DFT results

We ran DFT (PBEsol) on the TaSiC2 (10-10) surface [P63mc, no. 186] (5.6 Å film) (remark: doubtful: it includes the strain energy of another functional's geometry) and found that its surface energy is 2.01 J/m2.

When BaSnHfZrO6 [Fmm2, no. 42] is calculated with DFT (r2SCAN), the electron effective mass is 0.81 m_e.

When CaHfO2F2 [R3m, no. 160] is calculated with SevenNet-l3i5 (machine-learned potential) (remark: without LO-TO splitting), the highest zone-center phonon is 656 cm-1.

We ran RPBE on the BeGeAs2 (11-20) surface [R3m, no. 160] (7.6 Å film) and found that its surface energy is 0.65 J/m2.

When N on the C site (next to 4 Si) in SiGeC2 [P-4m2, no. 115] (1 in 16) is calculated with hybrid DFT (HSE06), the theoretical widest gap near the Fermi level is 1.898 eV and the theoretical gap between filled and empty levels is 0.000 eV.

When neutral H at an interstitial site in K2SbNbO6 [Pm, no. 6] (30-atom cell, from the pure elements) is calculated with DFT (PBEsol), the formation energy is 0.11 eV.

We ran rSCAN on the In2AlPAs2 (010) surface [Cm, no. 8] (8.4 Å film) and found that its electron affinity is 3.94 eV.

We ran DFT (PBEsol) on the CoB (010) surface [Pnma, no. 62] (9.1 Å film) (remark: doubtful) and found that its density of states within about 0.2 eV of the Fermi level is 0.282 states/eV per atom.

When the GaAl2P3 (11-20) surface [P3m1, no. 156] (5.8 Å film) is calculated with HSE06@PBE, the theoretical band gap is 1.15 eV.

When Zr2TiSi3O12 [P2] is calculated with rigid-ion Morse (force field), the bulk modulus is 41 GPa.

We ran DFT (PBE) on the FeO (101) surface [P42/mmc, no. 131] (9.9 Å film) (remark: not the ground state) and found that its density of states at the Fermi level is 0.626 states/eV per atom, its spin polarisation near the Fermi level is -94.70 % and its largest spin moment on one atom is 2.956 μB.

When In2HfSiO7 [Cm, no. 8] is calculated with MACE-MPA-0+D3(BJ) (machine-learned potential), the transverse speed of sound in a polycrystal is 2.605 km/s and the elastic Debye temperature is 363.1 K.

We ran DFT (PBEsol) on a neutral Ca vacancy in CaMnSi [P4/nmm, no. 129] (24-atom cell) and found that its mean outward shift of the defect site's first shell of neighbours is -0.018 Å and its largest shift of a host atom is 0.188 Å.

In experiments on bulk Al4C3 (R-3m), the band gap is 2.3 eV (single crystal, optical absorption). When the rhombohedral Al4C3 (11-20) surface (5.0 Å film) is calculated with DFT (PBEsol), the theoretical band gap is 0.25 eV.

When a sheet of CdZnCl2Br2 [Cm] (1 layer) is calculated with PBE+rVV10L, the electron affinity is 3.67 eV.

We ran DFT (r2SCAN) on a neutral P vacancy in B2NP [R3m, no. 160] (52-atom cell, from the pure elements) and found that its formation energy is 2.41 eV.

When a neutral Se antisite on the Sb site (site 3 of 3) in BiSb3Se2Te4 [Cm, no. 8] (30-atom cell) is calculated with PBE+D3(BJ), the mean outward shift of the defect site's first shell of neighbours is -0.030 Å and the largest shift of a host atom is 0.187 Å.

We ran DFT (LDA) on the fluorite-type BaF2 (111) surface (7.2 Å film) and found that its electron affinity is 1.51 eV.

We ran DFT (PBE) on Fe on the Ga site (site 1 of 4) in Ga4PAs3 [R3m, no. 160] (under -0.5% of biaxial strain in the (0001) plane ({111} on the underlying cubic axes), 1 in 16) (remark: doubtful: the moment doesn't fit the electron count, so bands are partly filled on this k-mesh) and found that its net spin moment of the cell is 4.064 μB and its largest spin moment on one atom is 3.008 μB.

Measurements on CuO (tenorite, C2/c) find a work function of 5.3 eV. We ran PBEsol+D3(BJ) on the CuO (101) surface [P42/mmc, no. 131] (10.3 Å film) and found that its work function is 5.15 eV.

We ran PET-OMat-S (machine-learned potential) on P on the S site in Hf2CS [R-3m, no. 166] (1 in 7) and found that its substitution energy is 0.62 eV.

Experiment gives TiPtGe (F-43m) a = 5.935 Å (powder, diffraction). When MgAgAs-type TiPtGe is calculated with DFT (PBEsol), the lattice constant a is 5.920 Å, the density is 10.10 g/cm³, the mean distance to the nearest neighbour is 2.563 Å and the mean distance from Ge to its 4 nearest neighbours is 2.563 Å.

We ran HSE06@PBE on the MgZnO2 (11-20) surface [P3m1, no. 156] (9.9 Å film) and found that its electron affinity is 3.50 eV.

When a neutral Zr self-interstitial in Hf3ZrO8 [P-4m2, no. 115] (48-atom cell, from the pure elements) is calculated with r2SCAN+rVV10, the formation energy is 3.66 eV.